DFT results

[PBE+D3(BJ)] trigonal S (P3121), +0.75% biaxial strain in the (0001) plane: lattice constant a = 4.359 Å, lattice constant c = 4.405 Å, density = 2.203 g/cm³, mean distance to the nearest neighbour = 2.076 Å, shortest distance from S to its first shell of neighbours = 2.076 Å, longest distance from S to its first shell of neighbours = 2.076 Å [expt.: unstrained S (S8 molecular solid, Fddd): density 2.07 g/cm³ (298 K)]
[PBEsol] MnSe (P63/mmc) (remark: not the ground state): lattice constant a = 3.755 Å, density = 6.472 g/cm³ [expt.: MnSe (cubic, Fm-3m): density 5.35 g/cm³]
[PBE] La4TeS3O4 (Cm), -1% biaxial strain in the (100) plane: lattice constant a = 6.086 Å, lattice constant b = 13.45 Å, lattice constant c = 6.000 Å, density = 5.701 g/cm³, mean distance to the nearest neighbour = 2.349 Å, shortest distance from S to its first shell of neighbours = 2.137 Å
[PBE] tetragonal MoNTa (P4/nmm): lattice constant a = 3.094 Å, lattice constant c = 7.842 Å, density = 12.87 g/cm³, mean distance to the nearest neighbour = 2.194 Å, shortest distance from N to its first shell of neighbours = 2.185 Å, longest distance from N to its first shell of neighbours = 2.271 Å [expt.: a = 3.081, c = 7.8 Å (Z phase, filled θ-CuTi type)]
[PBEsol] tetragonal GeSiSn2 (P-4m2), -0.5% biaxial strain in the (001) plane: lattice constant a = 4.263 Å, lattice constant c = 6.071 Å, density = 5.089 g/cm³, mean distance to the nearest neighbour = 2.609 Å, shortest distance from Sn to its first shell of neighbours = 2.601 Å, longest distance from Sn to its first shell of neighbours = 2.632 Å
[PBEsol] trigonal AlGaNP (P3m1), -1% biaxial strain in the (0001) plane: lattice constant a = 3.422 Å, lattice constant c = 5.836 Å, density = 3.974 g/cm³, mean distance to the nearest neighbour = 2.051 Å, shortest distance from P to its first shell of neighbours = 2.229 Å, longest distance from P to its first shell of neighbours = 2.380 Å
[PBE] tetragonal AlCu (P4/mmm), +1% biaxial strain in the (110) plane: lattice constant a = 2.868 Å, lattice constant c = 3.321 Å, density = 5.503 g/cm³, mean distance to the nearest neighbour = 2.609 Å, shortest distance from Cu to its first shell of neighbours = 2.609 Å, longest distance from Cu to its first shell of neighbours = 2.868 Å [expt.: unstrained AlCu (η, C2/m): density 5.31 g/cm³]
[PBE] hexagonal CsI3Mn (P63/mmc): lattice constant a = 8.376 Å, lattice constant c = 6.962 Å, density = 4.464 g/cm³, mean distance to the nearest neighbour = 3.162 Å [expt.: a = 8.19, c = 6.958 Å (diffraction)]
[PBE] Cd2AlIn3O8 (R-3m): lattice constant a = 6.506 Å, lattice constant c = 15.51 Å, density = 6.348 g/cm³, mean distance to the nearest neighbour = 2.086 Å, shortest distance from O to its first shell of neighbours = 1.998 Å, longest distance from O to its first shell of neighbours = 2.240 Å
[PBE+U] orthorhombic O5SiV2 (Cmc21): lattice constant a = 14.16 Å, lattice constant b = 4.827 Å, lattice constant c = 5.162 Å
[PBEsol] tetragonal EuPd2Sn2 (P4/nmm): lattice constant a = 4.536 Å, lattice constant c = 10.69 Å, density = 9.090 g/cm³, mean distance to the nearest neighbour = 2.787 Å [expt.: a = 4.624, c = 10.458 Å (single crystal, single-crystal X-ray diffraction)]
[PBE] tetragonal Ga2Ta3 (P4/mbm), -1% biaxial strain in the (110) plane: lattice constant a = 6.896 Å, lattice constant c = 3.480 Å, density = 13.69 g/cm³, mean distance to the nearest neighbour = 2.566 Å, shortest distance from Ta to its first shell of neighbours = 2.596 Å, longest distance from Ta to its first shell of neighbours = 2.740 Å
[PBE] SnGeSe2, sheet: lattice constant a = 4.106 Å, lattice constant b = 4.434 Å, mean distance to the nearest neighbour = 2.625 Å, height between the outermost atoms = 2.691 Å, shortest distance from Ge to its first shell of neighbours = 2.548 Å, longest distance from Ge to its first shell of neighbours = 2.686 Å
[r2SCAN] trigonal Cd3Cu2MgO6 (P3m1), +0.8% biaxial strain in the (0001) plane: lattice constant a = 3.591 Å, lattice constant c = 14.69 Å, density = 5.918 g/cm³, mean distance to the nearest neighbour = 2.052 Å, shortest distance from Cu to its first shell of neighbours = 1.863 Å, longest distance from Cu to its first shell of neighbours = 2.133 Å
[PBEsol] orthorhombic InNbO4 (Cmmm), +1% biaxial strain in the (001) plane: lattice constant a = 6.830 Å, lattice constant b = 7.049 Å, lattice constant c = 3.117 Å, density = 6.014 g/cm³, mean distance to the nearest neighbour = 2.009 Å, shortest distance from Nb to its first shell of neighbours = 1.967 Å
[PBE] monoclinic Al2GaN4Sc (Pm), +0.8% biaxial strain in the (001) plane: lattice constant a = 5.242 Å, lattice constant b = 3.270 Å, lattice constant c = 5.599 Å, density = 3.888 g/cm³, mean distance to the nearest neighbour = 1.936 Å, shortest distance from Sc to its first shell of neighbours = 2.036 Å
[PBEsol] orthorhombic AlCoTa (Cmmm): lattice constant a = 3.795 Å, lattice constant b = 11.89 Å, lattice constant c = 3.692 Å, density = 10.64 g/cm³, mean distance to the nearest neighbour = 2.647 Å
[r2SCAN] monoclinic FeS8Ti4 (C2/m), at 10 GPa: lattice constant a = 10.71 Å, lattice constant b = 6.592 Å, lattice constant c = 7.759 Å, density = 4.180 g/cm³, mean distance to the nearest neighbour = 2.294 Å, shortest distance from Ti to its first shell of neighbours = 2.343 Å
[PBEsol] ilmenite NaSbO3 (R-3), +0.5% biaxial strain in the (0001) plane: lattice constant a = 5.362 Å, lattice constant c = 15.97 Å, density = 4.829 g/cm³, mean distance to the nearest neighbour = 2.067 Å, shortest distance from Sb to its first shell of neighbours = 2.003 Å, longest distance from Sb to its first shell of neighbours = 2.032 Å [expt.: unstrained NaSbO3 (E2_2 (ilmenite type), R-3): a = 5.33, c = 15.98 Å; unstrained NaSbO3 (brizziite, R-3): density 4.95 g/cm³ (calculated from X-ray cell)]
[PBEsol] Ga2AlBN4 (Cm): lattice constant a = 11.04 Å, lattice constant b = 3.021 Å, lattice constant c = 5.227 Å, density = 4.995 g/cm³, mean distance to the nearest neighbour = 1.742 Å, β of the conventional cell = 117.2 °
[rev-vdW-DF2] monoclinic PbS2Se2W (P2/m), +1.6% uniaxial strain along [001]: lattice constant a = 5.630 Å, lattice constant b = 3.360 Å, lattice constant c = 7.394 Å, density = 7.359 g/cm³, mean distance to the nearest neighbour = 2.529 Å, shortest distance from W to its first shell of neighbours = 2.418 Å
[PBE+D3(BJ)] monoclinic Re4S5Se3 (Pm), -1.5% biaxial strain in the (001) plane: lattice constant a = 5.664 Å, lattice constant b = 3.006 Å, lattice constant c = 12.66 Å, density = 8.796 g/cm³, mean distance to the nearest neighbour = 2.414 Å, shortest distance from Re to its first shell of neighbours = 2.361 Å
[LDA] face-centered cubic Cu, +2.4% uniaxial strain along [111]: lattice constant a = 3.538 Å, density = 9.536 g/cm³, mean distance to the nearest neighbour = 2.476 Å, shortest distance from Cu to its first shell of neighbours = 2.476 Å, longest distance from Cu to its first shell of neighbours = 2.527 Å, mean transverse strain = -0.631 % [expt.: unstrained Cu (fcc, Fm-3m): a = 3.61 Å (298 K), density 8.94 g/cm³]
[r2SCAN] monoclinic HfSi4TiZr2 (Pm), -3% biaxial strain in the (001) plane: lattice constant a = 6.655 Å, lattice constant b = 3.634 Å, lattice constant c = 10.61 Å, density = 6.744 g/cm³, mean distance to the nearest neighbour = 2.510 Å, shortest distance from Zr to its first shell of neighbours = 2.627 Å
[PBEsol] rhombohedral Mn2STe (R-3m), +1.2% uniaxial strain along [0001]: lattice constant a = 3.707 Å, lattice constant c = 18.26 Å, density = 6.178 g/cm³, mean distance to the nearest neighbour = 2.537 Å, shortest distance from Te to its first shell of neighbours = 2.857 Å, longest distance from Te to its first shell of neighbours = 2.857 Å
[PBE+U] trigonal CoO6TeY (P-31c): lattice constant a = 5.053 Å, lattice constant c = 9.888 Å
[PBEsol] orthorhombic GeO4Sn (Cmmm), +3% biaxial strain in the (001) plane: lattice constant a = 6.650 Å, lattice constant b = 6.757 Å, lattice constant c = 2.997 Å, density = 6.296 g/cm³, mean distance to the nearest neighbour = 1.959 Å, shortest distance from Sn to its first shell of neighbours = 2.030 Å
[LDA] BaCu3O4 (Cmmm), +1% biaxial strain in the (001) plane: lattice constant a = 5.474 Å, lattice constant b = 10.96 Å, lattice constant c = 3.813 Å, density = 5.692 g/cm³, mean distance to the nearest neighbour = 2.011 Å, shortest distance from O to its first shell of neighbours = 1.896 Å [expt.: BaCu3O4 (Cmmm): a = 5.54, b = 10.97, c = 3.94 Å (diffraction, on the paper's own axes)]
[PBE] AlGa3O6 (R3): lattice constant a = 4.996 Å, lattice constant c = 13.49 Å, density = 5.674 g/cm³, mean distance to the nearest neighbour = 1.925 Å
[PBE] Li8MgMn3Ir4 (P-42m): lattice constant a = 5.927 Å, lattice constant c = 6.238 Å
[PBE] monoclinic CrFe3P2 (Pm): lattice constant a = 5.765 Å, lattice constant b = 3.497 Å, lattice constant c = 9.890 Å, β of the conventional cell = 90.20 °
[LDA] SnGe3Si2N8 (Pm): lattice constant a = 7.859 Å, lattice constant b = 3.056 Å, lattice constant c = 8.015 Å, density = 4.987 g/cm³, mean distance to the nearest neighbour = 1.788 Å, β of the conventional cell = 119.1 °